{"compound": "Ti3NbSi2", "space_group": "Cmmm", "method": "HSE06", "average DOS within approximately ±0.2 eV of the Fermi level [states/eV per atom]": 0.574}
{"compound": "AlHf2", "space_group": "P-62m, hexagonal", "system": "on the lattice of Ti2Al", "method": "r2SCAN", "average DOS within approximately ±0.2 eV of the Fermi level [states/eV per atom]": 0.611}
{"compound": "CuIrHf", "space_group": "Cmcm, orthorhombic", "system": "+1.6% biaxial strain in the (010) plane, other dimensions held", "method": "r2SCAN", "average DOS within approximately ±0.2 eV of the Fermi level [states/eV per atom]": 0.575, "elastic strain energy [meV atom⁻¹]": 10.98, "⟨σ∥⟩ (tension positive) [GPa]": 6.589}
{"compound": "AlGa3N2P2", "space_group": "P3m1, trigonal", "system": "-0.75% uniaxial strain along [11-20]", "method": "PBEsol", "average DOS within approximately ±0.2 eV of the Fermi level [states/eV per atom]": 0.092, "elastic strain energy [meV atom⁻¹]": 0.315, "σ_uniaxial (tensile > 0) [GPa]": -0.922}
{"compound": "Sn2GeSi2", "space_group": "R-3m, rhombohedral", "system": "+0.8% biaxial strain in the (0001) plane", "method": "r2SCAN", "average DOS within approximately ±0.2 eV of the Fermi level [states/eV per atom]": 0.080, "elastic strain energy [meV atom⁻¹]": 1.286, "⟨σ∥⟩ (tension positive) [GPa]": 1.048}
{"compound": "Ag5Co", "space_group": "P4/mmm, tetragonal", "method": "PBEsol+SOC", "average DOS within approximately ±0.2 eV of the Fermi level [states/eV per atom]": 0.747, "maximum local spin moment [μ_B]": 1.813, "maximum absolute m_orb over all atomic sites [μ_B]": 0.151}
{"compound": "NiSi2", "space_group": "Fm-3m", "system": "+2% uniaxial strain along [110]", "method": "r2SCAN+rVV10", "average DOS within approximately ±0.2 eV of the Fermi level [states/eV per atom]": 0.272, "mean carrier speed at the Fermi energy [10⁵ m/s]": 6.547, "polarization-averaged intraband plasma energy [eV]": 5.333, "⟨ρλ⟩ (orientational average) [10⁻¹⁶ Ω m²]": 13.88, "elastic strain energy [meV atom⁻¹]": 1.966, "σ_uniaxial (tensile > 0) [GPa]": 2.945, "lab value": "unstrained NiSi2 (Fm-3m): plasma energy 4.6 eV"}
{"compound": "ZnAgPd2", "space_group": "Fm-3m, cubic", "method": "HSE06", "average DOS within approximately ±0.2 eV of the Fermi level [states/eV per atom]": 0.129}
{"compound": "Ti2WRh3", "space_group": "P4/mmm", "method": "HSE06", "average DOS within approximately ±0.2 eV of the Fermi level [states/eV per atom]": 0.515}
{"compound": "Ga3Cu2", "space_group": "P-3m1, trigonal", "system": "on the lattice of Cu2Al3", "method": "PBEsol+D3(BJ)", "average DOS within approximately ±0.2 eV of the Fermi level [states/eV per atom]": 0.340}
{"compound": "Zr2Co2Sn", "space_group": "Cmmm", "method": "r2SCAN", "average DOS within approximately ±0.2 eV of the Fermi level [states/eV per atom]": 0.752, "arithmetic mean of the Voigt and Reuss shear moduli [GPa]": 52.93, "Hill Young's modulus EH [GPa]": 139.8, "Poisson's ratio (Voigt–Reuss–Hill average)": 0.320, "vL (polycrystal) [km/s]": 5.008, "transverse elastic wave velocity in the polycrystal [km/s]": 2.574}
{"compound": "AlRh7", "space_group": "Fm-3m, cubic", "method": "PBEsol", "average DOS within approximately ±0.2 eV of the Fermi level [states/eV per atom]": 0.955, "arithmetic mean of the Voigt and Reuss shear moduli [GPa]": 152.6, "Hill Young's modulus EH [GPa]": 386.1, "c11 [GPa]": 412.3, "c12 [GPa]": 204.3, "c44 [GPa]": 197.4}